Crystal, Symmetry, System, Functional, Remark, Result, experiment
Ti2Rh4SiGe, "Cmmm, no. 65", (001)-plane biaxial strain: +1.5%, OFR2, -, "density of states within about 0.2 eV of the Fermi level 0.364 states/eV per atom; energy relative to the unstrained cell 9.130 meV/atom; mean in-plane stress, positive in tension 7.004 GPa", -
ScAlN2, "P2/m, no. 10", -, PET-OMAD-S (machine-learned potential), without LO-TO splitting, highest zone-center phonon frequency 748 cm-1, -
MgAgAs-type TiPtGe, -, (110)-plane biaxial strain: -1.5%, DFT (PBEsol), without LO-TO splitting, highest zone-center phonon frequency 259 cm-1, -
MoAl4, "R-3m, no. 166", -, DFT (r2SCAN), -, volume 15.8 Å³/atom, -
herzenbergite (SnS), -, "(010) in-plane biaxial strain of +2.4%, no out-of-plane cell relaxation", PET-OMat-S (machine-learned potential), without LO-TO splitting, highest zone-center phonon frequency 277 cm-1, -
Lu2NiZn, "Fm-3m, no. 225", -, DFT (r2SCAN), -, density 10.33 g/cm³; mean distance to the nearest neighbour 2.914 Å; lattice constant a 6.729 Å; mean distance from the Lu site to its 8 nearest neighbours 2.914 Å, -
CsO3Cl, R3m, -, SevenNet-0 (machine-learned potential), -, volume 21.4 Å³/atom, "volume 19.67 Å³/atom (298 K, diffraction)"
hexagonal diamond Si, "P63/mmc, no. 194", sheared by +4.5% between the [1-100] and [0001] axes, modified Tersoff (force field), -, energy relative to the unstrained cell 7.332 meV/atom; shear stress 2.551 GPa, -
Sr2ScSbO6, "R-3, no. 148", -, DFT (r2SCAN), -, calculated band gap 4.58 eV, -
Ta5Si, "Cmmm, no. 65", -, hybrid DFT (HSE06), -, volume 17.2 Å³/atom, -
Pd4PtAg4, I4/mmm, +2% uniaxial strain along [001], r2SCAN+rVV10, -, "density of states within about 0.2 eV of the Fermi level 0.469 states/eV per atom; energy relative to the unstrained cell 1.455 meV/atom; uniaxial stress, positive in tension 1.596 GPa", -
NiAgTe, "P4/nmm, no. 129", -, hybrid DFT (HSE06), -, volume 18.5 Å³/atom, -
Cd4Pb2Se3STe2, C2, -, PBEsol+D3(BJ), doubtful: it includes the strain energy of another functional's geometry, formation energy -0.28 eV/atom, -
Pd8CuAu, Cmmm, -, DFT-LDA, -, density of states within about 0.4 eV of the Fermi level 1.441 states/eV per atom, -
TaS2, "R-3m, no. 166", (0001)-plane biaxial strain: -2.4%, HSE06+D3(BJ), -, calculated band gap 0.00 eV, -
Rb4HFBr2, "P2/m, no. 10", -, DFT (r2SCAN), -, lowest optical phonon at the zone centre (negative if imaginary) 37.42 cm⁻¹; mean electronic relative permittivity 2.432; long-wavelength refractive index (mean over directions) 1.559, -